Simulation summary

crystal	space group	system	theory	remark	result	measured
tetragonal Ti₂CO₂	#119	+3% uniaxial deformation along [100]	r2SCAN	-	volume 12.8 Å³/atom	-
BaPbN2C2S2Cl2	Pm	-	LDA	-	calculated band-gap energy 2.66 eV	-
orthorhombic TaNb₂VO₁₀	#38	-	PBE	doubtful	reciprocal of the direction-averaged inverse hole effective mass 2.905 m₀	-
wurtzite MgTe	-	under biaxial strain of +2% in the (0001) plane	PBE	-	strain component in the direction normal to (0001) -1.653 %	-
Ga7As6Sb	I-4m2	-	PET-OMat-S (machine-learned potential)	-	C44 45.51 GPa	-
beta-Si₃N₄	#176	initial space group P63/m	HSE06@PBE	-	calculated band-gap energy 5.71 eV	Si3N4 (amorphous): band gap 4.8 eV (photoelectron spectroscopy)
orthorhombic ordered Mg₀.₅Zn₀.₂₅Hg₀.₂₅S₀.₂₅Te₀.₇₅	#25	-	GLLB-SC	-	calculated band-gap energy 1.38 eV	-
tetragonal ordered W₀.₇₅Mo₀.₂₅O₃	#75	-1% uniaxial deformation along [001]	SevenNet-0 (machine-learned potential)	-	volume 14.3 Å³/atom	-
CsCu2Br3	Cmcm	-	PBE+D3(BJ)	-	calculated smallest direct gap 1.469 eV	optical gap 3.89 eV (powder, photoluminescence excitation peak at room temperature)
monoclinic TiFe₅Co₆	#10	-	MACE-MPA-0 (machine-learned potential)	-	G_VRH 93.83 GPa; polycrystalline Young's modulus (Hill) 243.4 GPa; polycrystalline Poisson's ratio ν (Hill average) 0.297; isotropic aggregate VP 6.422 km/s; aggregate shear-wave velocity VS 3.449 km/s; Debye temperature ΘD from the average sound velocity 501.6 K	-
TiZr2NbSi4	Pmmm	-	PET-OMAD-S (machine-learned potential)	without LO-TO splitting	maximum zone-center phonon frequency (no LO-TO splitting) 367 cm-1	-
tetragonal ordered ZnS₀.₅Te₀.₅	#115	under biaxial strain of -0.75% in the (110) plane	PBE	-	effective mass of electrons 0.12 m₀	-
tetragonal Pb₃ZrSn₂O₉	#99	-	HSE06	-	calculated band-gap energy 3.09 eV	-
AuAg3Sn4	P2/m	-	PET-OMAD-S (machine-learned potential)	-	volume 22.5 Å³/atom	-
orthorhombic Ge₃SO₆	#63	-	LDA	-	effective mass of electrons 0.59 m₀	-
La2AuCuSe4	Pma2	-	PBEsol	-	heat of formation -1.30 eV atom⁻¹	-
rhombohedral AuAlNBr	#160	-	vdW-DF-cx	without LO-TO splitting	maximum zone-center phonon frequency (no LO-TO splitting) 716 cm-1	-
tetragonal CoZnTe₂	#115	under biaxial strain of +1.5% in the (001) plane	B3LYP	-	calculated band-gap energy 2.30 eV	-
B20 MnSi	#198	-	PBEsol	-	volume 11.2 Å³/atom	volume 11.82 Å³/atom (diffraction)
hexagonal Na₂NI	#187	-	r2SCAN	-	density ρ 3.232 g/cm^3; average nearest-neighbor distance ⟨dNN⟩ 2.541 angstrom; cell length a 4.149 angstrom; c 12.88 angstrom; average I-site bond length (6 nearest neighbors) 3.156 angstrom	-
D03 Fe₃Ga	-	-	TPSS	-	magnetic moment per atom 1.53 μB per atom	-
Y3Sc2Ga3N8	Cm	on the lattice of Y3Sc2In3N8	r2SCAN	-	reciprocal of the direction-averaged inverse hole effective mass 0.679 m₀	-
monoclinic Nb₃WO₈	#10	under biaxial strain of -1% in the (001) plane	r2SCAN	-	cell length a 4.910 angstrom; unit-cell parameter b 2.801 angstrom; c 10.04 angstrom; density ρ 7.103 g/cm^3; average nearest-neighbor distance ⟨dNN⟩ 1.992 angstrom; shortest center-to-vertex distance in the Nb coordination polyhedron 1.996 angstrom	-
CuPt-type In₀.₅Al₀.₅P	-	pressurized to 0.5 GPa	PBEsol	-	cell length a 4.001 angstrom; c 19.62 angstrom; density ρ 3.732 g/cm^3; average nearest-neighbor distance ⟨dNN⟩ 2.403 angstrom; shortest center-to-vertex distance in the In coordination polyhedron 2.495 angstrom; distance from indium to the furthest atom in its first coordination sphere 2.541 angstrom	-
rhombohedral SrPbSbI	#160	-	PBEsol	-	calculated smallest direct gap 1.315 eV	-
tetragonal LaLuAl₂O₆	#125	cell parameters taken from LaBiAl₂O₆	PBEsol	-	reciprocal of the direction-averaged inverse hole effective mass 1.163 m₀	-
tetragonal ordered Hf₀.₇₅Zr₀.₂₅O₂	#111	under biaxial strain of -3.6% in the (001) plane	HSE06@PBE	-	calculated band-gap energy 6.31 eV	-
Si4GeC3	P-43m	-	r2SCAN	doubtful	DOS near EF (about ±0.2 eV) 0.079 states/eV per atom	-
tetragonal Fe₄VC₂Si	#140	-	PBE	-	heat of formation 0.00 eV atom⁻¹	-
Mo2S3Se	P-3m1	+1.5% shear strain between [1-100] and [11-20]	GFN1-xTB (tight binding)	-	reciprocal of the direction-averaged inverse hole effective mass 1.087 m₀; strain energy 0.669 meV per atom; shear component of the stress tensor 0.770 GPa	-
trigonal PtZnSn₂	#164	-	LDA	-	calculated band-gap energy 0.00 eV	-
TaNbAsP	Imm2	+1.5% biaxial strain in the (001) plane, other dimensions held	vdW-DF	doubtful: the average over energy may be far from the value at the Fermi level itself, and can even change the other way	DOS near EF (about ±0.2 eV) 0.176 states/eV per atom	-